Computed values

When a sheet of WCrO6 (on the lattice of WMoO6) is calculated with r2SCAN (remark: doubtful), the ionisation energy is 9.30 eV.

We ran rev-vdW-DF2 on TiSe2 (P63mc) (at 1 GPa) (remark: doubtful: the average over energy may be far from the value at the Fermi level itself, and can even change the other way) and found that its density of states within about 0.2 eV of the Fermi energy is 0.354 states/eV per atom.

We ran OFR2 on ScCu2Zn (P4/mmm) (P4/mmm order with 67% unlike pairs) (remark: doubtful: it includes the strain energy of another functional's geometry) and found that its relative energy E_rel (reference: Fm-3m ordering) is 152.5 meV/atom.

When SnSSe (Ima2) is calculated with DSH+SOC, the calculated lowest direct bandgap is 3.331 eV.

When Ni2GeS4 (Fd-3m) (-3% biaxial strain in the (001) plane) is calculated with HSE06 (remark: doubtful: the cells may differ in a second way, such as a distortion that only some of them made, so their differences needn't come from the stated change), the cell volume per atom is 18.6 Å³/atom.

We ran r2SCAN on a sheet of InSe (+0.8% uniaxial strain along a shortest lattice vector) and found that its calculated lowest direct bandgap is 1.951 eV.

We ran r2SCAN+D3(BJ) on Ga4BP5 (R3m) (at 9 GPa) and found that its cell volume per atom is 16.9 Å³/atom.

When MnFe3 (Pmmn) is calculated with MEAM (force field), the incompressibility is 154 GPa.

We ran r2SCAN on Nb2VW (P4/mmm) and found that its minimum optical phonon frequency ω_min at the Γ point (imaginary modes negative) is 123.6 cm-1.

When GeS2 (P42/nmc) (at 3 GPa) is calculated with r2SCAN, the electron effective mass is 0.24 mₑ.

We ran vdW-DF2 on Ni3AuSn2 (P6_3/mmc) (+0.75% biaxial strain in the (0001) plane) and found that its density of states within about 0.4 eV of the Fermi energy is 0.545 states/eV per atom.

When C10H24P2O4 (C2/m) (-1% uniaxial strain along [001]) is calculated with r2SCAN+D3(BJ), the cell volume per atom is 9.3 Å³/atom.

When ScTaFeGe2 (C2/m) is calculated with MACE-MPA-0 (machine-learned potential), the minimum optical phonon frequency ω_min at the Γ point (imaginary modes negative) is 43.62 cm-1.

When Mg2Ge2P3As (Amm2) (P1 order with 50% unlike pairs) is calculated with r2SCAN, the calculated band gap is 0.00 eV.

We ran PBEsol on UAs2 (Pnma) (+3.6% biaxial strain in the (100) plane) and found that its net magnetic moment μ is 0.67 μ_B/atom.

When FeCo8 (I4/mmm) is calculated with r2SCAN, the net magnetic moment μ is 1.89 μ_B/atom.

We ran HSE06 on Fr2NaLiSe2 (P-4m2) (-3% uniaxial strain along [100]) and found that its calculated lowest direct bandgap is 2.704 eV, its median energy of optical transitions is 6.485 eV, its total energy per atom referenced to zero strain is 2.574 meV/atom and its uniaxial stress (tension positive) is -0.826 GPa.

When Cs2Li4MoO6 (P-3m1) is calculated with r2SCAN, the cell volume per atom is 13.2 Å³/atom.

We ran MACE-MPA-0 (machine-learned potential) on Co3Ru2 (P4/mmm) and found that its GH is 133.0 GPa, its Young's modulus (Voigt–Reuss–Hill average) is 337.6 GPa, its elastic stiffness c11 is 428.8 GPa, its elastic stiffness c12 is 128.8 GPa, its elastic stiffness c13 is 183.2 GPa and its elastic stiffness c33 is 344.2 GPa.

When Al4N2AsSb (P3m1) (at 20 GPa) is calculated with PBEsol, the (V − V0)/V0 is -14.26 %.

When stannite Cu2CdSnSe4 is calculated with PBE0, the calculated lowest direct bandgap is 1.215 eV. When it is measured, the band gap is 0.96 eV.

We ran HSE03 on MnPtNi2 (P4/mmm) (remark: doubtful) and found that its net magnetic moment μ is 1.44 μ_B/atom.

We ran LDA on Y3Ga2SnGe (Cm) (remark: doubtful: it includes the strain energy of another functional's geometry) and found that its enthalpy of formation is -0.78 eV/atom.

When CrIr2Rh (P4/mmm) is calculated with PBEsol, the enthalpy of formation is -0.19 eV/atom.